In3GaS6 [#146], +1.5% strain along [11-20], no Poisson relaxation
functional: DFT-LDA
theoretical band gap: 0.0 eV

Bi2O2Se [I4/mmm]
functional: GGA-PBEsol
lattice constant a: 3.874 angstrom
lattice constant c: 12.15 angstrom
density: 9.633 g/cm^3
mean nearest-neighbour distance: 2.504 angstrom
shortest center-to-vertex distance in the Bi coordination polyhedron: 2.315 angstrom
maximum first-shell Bi–neighbour separation r_max: 2.315 angstrom
lab value: a = 3.88, c = 12.16 Å (tetragonal layered)

Hf2S3Se, sheet, +3% uniaxial strain in its plane, at right angles to a shortest lattice vector, other dimensions held
functional: GGA-PBE
theoretical band gap: 1.0 eV

hcp elemental potassium [#194]
functional: PET-OMAD-S (machine-learned potential)
remark: without LO-TO splitting
maximum zone-center phonon frequency (no LO-TO splitting): 80 cm^-1